PBE+D3(BJ) gives a two-dimensional (2D) nanosheet of InGaS2 in R3m, no. 160 (3 layers) a cleavage energy Ecl of 0.30 J m-2.
GGA-PBEsol predicts that K2MnV2O7 in P-421m has a lattice constant a of 8.536 angstrom and a lattice parameter c of 5.516 angstrom. In experiments on K2MnV2O7 (P-421m), a = 8.609, c = 5.537 Å (single crystal, single-crystal X-ray diffraction).
DFT-LDA predicts that the V2Cl(001) surface in C222, no. 21 (23.0 Å film) (remark: doubtful: it includes the strain energy of another functional's geometry) has a surface energy γ of 4.41 J m-2.
r2SCAN meta-GGA predicts that S-phase MgCuAl2 has a lattice constant a of 3.994 angstrom, a lattice parameter b of 9.219 angstrom and a lattice parameter c of 7.029 angstrom. In experiments on MgCuAl2 (Cmcm), a = 4.012, b = 9.265, c = 7.124 Å (diffraction, on the paper's own axes).
PET-OMat-S (machine-learned potential) predicts that Cs2TiCl3Br3 in R3m, no. 160 has a ΔHf of -1.86 eV per atom.
DFT-LDA gives In2NP in R3m, no. 160 a N(E) within ~0.4 eV of EF of 0.118 states/eV per atom.
DFT-LDA gives a neutral Ge-on-Zn antisite defect (Ge(Zn)) in kesterite-type Cu2ZnGeTe4 (under +0.8% of biaxial strain in the (001) plane, 40-atom cell) (remark: doubtful: the moment doesn't fit the electron count, so bands are partly filled on this k-mesh) a total magnetization of the cell of 0.706 μB and a maximum spin magnetic moment on a single atom of 0.066 μB.
GGA-PBEsol gives the (001) surface of In2MoO6 in P42/mnm (4.8 Å film) (remark: doubtful: it includes the strain energy of another functional's geometry) a surface energy γ of 1.49 J m-2.